Calculated properties

With r²SCAN, we obtain for Pb<sub>4</sub>Sb<sub>2</sub>S<sub>5</sub>Te<sub>2</sub> (space group R-3m, No. 166) (-2.4% strain applied along the [1-100] axis) (remark: doubtful) a mean electron effective mass of 0.13 electron masses.

Calculations on GeSi<sub>6</sub>C<sub>7</sub> (space group R3m, No. 160) (-0.5% strain applied along the [11-20] axis) with GFN1-xTB (tight binding) yield a hole mass (harmonic mean over directions) of 0.917 m_e.

With GGA-PBEsol, we obtain for a sheet of NbSeI<sub>2</sub> (biaxially strained in plane by +1.2%) a calculated band gap of 0.7 eV.

Calculations on TaMoS<sub>3</sub>Se (space group P3m1, No. 156) with PBE+D3(BJ) yield a volume of 19 Å³ per atom.

With SevenNet-0 (machine-learned potential), we obtain for MgCd<sub>2</sub>ZnO<sub>4</sub> (space group Pm, No. 6) a bulk modulus of 103 GPa.

With r2SCAN+D3(BJ), we obtain for Al<sub>2</sub>Ga<sub>6</sub>Te<sub>3</sub>Se<sub>3</sub>S<sub>2</sub> (space group Pm, No. 6) (under 3 GPa pressure) a volume of 24 Å³ per atom.

With GGA-PBEsol, we obtain for NaLaTi<sub>2</sub>O<sub>6</sub> (space group Amm2, No. 38) ((010) biaxial strain, ε = -1.2%) a longest distance from Na to its first shell of neighbours of 2.819 Å and a strain normal to the (010) plane of 0.925 %.

With GGA-PBE, we obtain for TaVSe5 (space group I4mm) (at 3 GPa) a volume of 35 Å³ per atom.

Calculations on SrS (space group Fm-3m, No. 225) (constrained to the CaS lattice) with WC yield a calculated band gap of 1.8 eV. Measurements on unstrained SrS (rock salt, Fm-3m) find a band gap of 4.3 eV (indirect).

Calculations on CsCl-type TiRu (under 4.5 GPa pressure) with MACE-MPA-0 (machine-learned potential) (remark: without LO-TO splitting) yield a highest zone-center phonon frequency of 219 cm⁻¹.

With GGA-PBE, we obtain for HfMoCN (space group R3m, No. 160) a density of states within about 0.2 eV of the Fermi level of 0.511 states/eV per atom.

Calculations on GeSi<sub>2</sub>O<sub>6</sub> (space group C222, No. 21) ((010) biaxial strain, ε = +0.8%) with GGA-PBEsol yield an energy relative to the unstrained cell of 0.940 meV/atom and a mean in-plane stress, positive in tension of 1.352 GPa.

Calculations on beta-quartz SiO<sub>2</sub> (+1% strain applied along the [0001] axis) with Vashishta (force field) (remark: without LO-TO splitting) yield a highest zone-center phonon frequency of 588 cm⁻¹. Experiment gives unstrained SiO2 (rutile (stishovite), P42/mnm) a highest zone-centre phonon of 967 cm⁻¹ (Raman scattering).

Calculations on ramsdellite MnO<sub>2</sub> ((001) biaxial strain, ε = +3%) with GGA-PBE (remark: doubtful) yield a mean electron effective mass of 1.87 electron masses.

With PBE0@PBE, we obtain for MgSnO<sub>2</sub> (space group P4mm, No. 99) a calculated smallest direct gap of 3.459 eV.

With GFN1-xTB (tight binding), we obtain for Pb<sub>2</sub>SeTe (space group R-3m, No. 166) ((0001) biaxial strain, ε = +2%) (remark: without LO-TO splitting) a highest zone-center phonon frequency of 166 cm⁻¹.

Calculations on In<sub>4</sub>AlAs<sub>5</sub> (space group R3m, No. 160) with r²SCAN yield a volume of 27 Å³ per atom.

With DFT-LDA, we obtain for ZrSnHf2Si2O12 (space group C2) a volume of 20 Å³ per atom.

With PBEsol+D3, we obtain for MgZn2O3 (space group Cm) (remark: doubtful: it includes the strain energy of another functional's geometry) an energy relative to the Cmc21 order with 33% unlike pairs of -1.100 meV/atom.

Calculations on a sheet of SnBi2Te4 with GGA-PBEsol yield a calculated smallest direct gap of 0.894 eV.

Calculations on YP<sub>2</sub> (space group P6/mmm, No. 191) with r²SCAN yield a density of states within about 0.2 eV of the Fermi level of 0.362 states/eV per atom and a mean Fermi velocity of 10.30 10⁵ m/s.

Calculations on pyrite-type RuO<sub>2</sub> with r²SCAN yield a density of states within about 0.4 eV of the Fermi level of 0.518 states/eV per atom, a shear modulus (Hill average) of 165.2 GPa, a Young's modulus (Hill average) of 421.3 GPa, an elastic constant C11 of 509.0 GPa, an elastic constant C12 of 213.4 GPa and an elastic constant C44 of 178.0 GPa. Experimentally, it has a C44 of 144 GPa (Brillouin scattering).

Calculations on GeSiO<sub>4</sub> (space group P2<sub>1</sub>, No. 4) with GGA-PBE (remark: doubtful) yield a hole mass (harmonic mean over directions) of 2.916 m_e.

Calculations on Y<sub>2</sub>ScInN<sub>4</sub> (space group Cm, No. 8) ((001) biaxial strain, ε = -2%) with GGA-PBEsol yield a calculated band gap of 0.9 eV.